| Crystal | Symmetry | Case | Method | Volume [Å³ per atom] | experimental value |
|---|---|---|---|---|---|
| Be3MgO4 | #121 | - | MACE-MPA-0 (machine-learned potential) | 8.2 | - |
| PdAuSn8 | C222 | +0.75% biaxial strain in the (001) plane | PET-OMat-S (machine-learned potential) | 25.9 | - |
| Ag3In3Sb2 | #25 | pressure: 4 GPa | LAK | 24.2 | - |
| thallium bismuth telluride (TlBiTe2) | #166 | - | r²SCAN | 35.7 | - |
| NaRhO2 | #166 | - | GGA-PBEsol | 13.3 | - |
| GaAl2Sb2As | #44 | +1.5% (001) biaxial strain | CHGNet 0.3.0 (machine-learned potential) | 27.8 | - |
| Ga5P2As2Sb | #160 | - | GGA-PBE | 23.7 | - |
| LuPrSn6 | #123 | +1.6% (001) biaxial strain | SevenNet-0 (machine-learned potential) | 26.9 | - |
| InAlGa2S6 | Cm | - | DFT-LDA | 19.5 | - |
| PbSn4Se5 | I4/mmm | +2.4% biaxial strain in the (001) plane | r²SCAN | 28.9 | - |
| GeC5 | #156 | - | DFT-LDA | 7.4 | - |
| LiMoP2O8 | #14 | ε_[100] = -3%, uniaxial | GGA-PBE | 12.3 | - |
| Al2Se2Te | R3m | - | PBE+D3(BJ) | 22.7 | - |
| Zn2SeTe | #156 | - | RPBE | 27.6 | - |
| Ba3Ni2O5F2 | #139 | - | PBE+U | 15.1 | - |
| Zr2N2O | #139 | - | GGA-PBEsol | 17.6 | - |
| Sn6SiO8 | P63mc | -1.6% biaxial strain in the (0001) plane | GGA-PBEsol | 17.5 | unstrained Sn6SiO8 (P63mc): volume 18.77 Å³/atom (diffraction) |
| CdI2-type magnesium bromide | #164 | +0.5% (0001) biaxial strain | PBE+D3(BJ) | 26.5 | - |
| La3Sn | #221 | - | GGA-PBEsol | 30.2 | volume 33.65 Å³/atom (diffraction) |
| Pb2SnTiO6 | #160 | - | r²SCAN | 13.1 | - |
| Si3GeO8 | Cm | - | SevenNet-0 (machine-learned potential) | 9.3 | - |
| MgZnSnGeO6 | #146 | pressure: 6 GPa | GGA-PBEsol | 10.3 | - |
| Li2TaNbO6 | #146 | - | DFT-LDA | 10.2 | - |
| SiSn | #51 | - | GGA-PBEsol | 26.6 | - |
| chloromagnesite (magnesium chloride) | - | +2.4% (0001) biaxial strain | PBE+D3(BJ) | 22.8 | unstrained MgCl2 (R-3m): volume 21.88 Å³/atom (diffraction) |
| WMoSTe3 | #156 | ε_[1-100] = +2.4%, uniaxial | rVV10 | 24.7 | - |
| K2SrSnBr6 | #83 | pressure: 4 GPa | CHGNet 0.3.0 (machine-learned potential) | 32.8 | - |
| B2 TiCu | #221 | initially P4/mmm | EAM (force field) | 14.7 | TiCu (P4/mmm): volume 14.08 Å³/atom (diffraction) |
| LaBiAl2O6 | I-42m | at 1.5 GPa | SCAN | 10.7 | - |
| TaNbN2 | P-6 | -4.5% uniaxial strain along [0001] | GGA-PBE | 11.2 | - |
| Hf2VCN2 | #71 | - | PET-MAD-S 1.6 (machine-learned potential) | 11.0 | - |
| hafnium diselenide (HfSe2) | #225 | - | optB88-vdW | 23.7 | - |